Compound; Symmetry; Functional; Result; measured
NaLi3F4; R-3m; r²SCAN; magnetic moment 0.0 μB/atom; -
trigonal Tl2C6S; P-3m1; HSE; theoretical band gap Eg 0.0 eV; -
monoclinic KAgV2O6; C2/c; r2SCAN+U; "density 3.51 g/cm3; energy relative to the most stable decomposition products 32 meV per atom"; -
orthorhombic Cs2VBr4; Imma; r2SCAN+U; formation enthalpy -1.7 eV atom⁻¹; -
rhombohedral NaLi2AlH6; R3; r²SCAN; formation enthalpy -0.3 eV atom⁻¹; -
tetragonal Cs2RuCl4F2; I4/mmm; r2SCAN+rVV10; "density 3.72 g/cm3; energy relative to the most stable decomposition products 13 meV per atom; E_coh per atom 3.65 eV atom⁻¹"; -
orthorhombic molybdenum(VI) oxide (MoO3); Ima2; DD-r2SCANH with spin-orbit coupling; lowest direct band-to-band transition energy minus band gap in DD-r2SCANH 0.00 eV; -
Mn2FeMoO6; R3; HSE; theoretical band gap Eg 0.8 eV; -
triclinic iron pyroborate (Fe2B2O5); P-1; r2SCAN+U; "density 3.88 g/cm3; energy relative to the most stable decomposition products 7 meV per atom"; -
triclinic Tl3InTe3; P-1; r2SCAN+rVV10; "G 8.9 GPa; Young's modulus E 23.3 GPa"; -
rhombohedral HfIrPt2; R-3m; r²SCAN; magnetic moment 0.0 μB/atom; -
trigonal SrRu2O6; P-31m; HSE; theoretical band gap Eg 2.4 eV; band gap 0.4 eV (single crystal, 10 K, Ru L3 RIXS)
orthorhombic ThFeH8; Amm2; r²SCAN; average volume per atom 7 Å^3/atom; -
triclinic (As4S4)2(SCl2); P1; r2SCAN+D4; average volume per atom 27 Å^3/atom; -
tetragonal BaAl2Ge2; I4/mmm; r²SCAN; magnetic moment 0.0 μB/atom; -
trigonal Ga2HfTe4; P-3m1; r²SCAN; magnetic moment 0.0 μB/atom; -
CsAuTe; Pmma; GGA-PBE; "density 5.89 g/cm3; energy relative to the most stable decomposition products -53 meV per atom; E_coh per atom 2.79 eV atom⁻¹"; -
Ni2Si3B; R3m; r²SCAN; average volume per atom 12 Å^3/atom; -
orthorhombic RbBi2F7; Cmmm; r2SCAN with spin-orbit coupling; "VBM spin splitting (r2SCAN) 0.000 meV; r2SCAN Rashba coefficient αR at the valence band maximum 0.00 eV Å; CBM spin splitting (r2SCAN) 0.000 meV; CBM Rashba splitting parameter calculated with r²SCAN 0.00 eV Å; valley splitting Δv of the valence band edge at the r²SCAN level 0.000 meV"; -
CsSr(N3)3; C2/c; r²SCAN; "density 3.15 g/cm3; energy relative to the most stable decomposition products 36 meV per atom; E_coh per atom 4.36 eV atom⁻¹"; -
scheelite-type strontium molybdate; I4_1/a; r2SCAN+rVV10; "density 4.77 g/cm3; energy relative to the most stable decomposition products -247 meV per atom; E_coh per atom 6.03 eV atom⁻¹"; density 4.662 g/cm³ (scheelite)
orthorhombic KCoCl3; Pnma; r2SCAN+U+rVV10; magnetic moment 0.0 μB/atom; -
beta-lithium thiophosphate; -; r²SCAN; "density 1.85 g/cm3; energy relative to the most stable decomposition products 22 meV per atom; E_coh per atom 3.55 eV atom⁻¹"; -
tetragonal KNaO; P4/nmm; r2SCAN+rVV10; "G 20 GPa; Young's modulus E 53 GPa"; -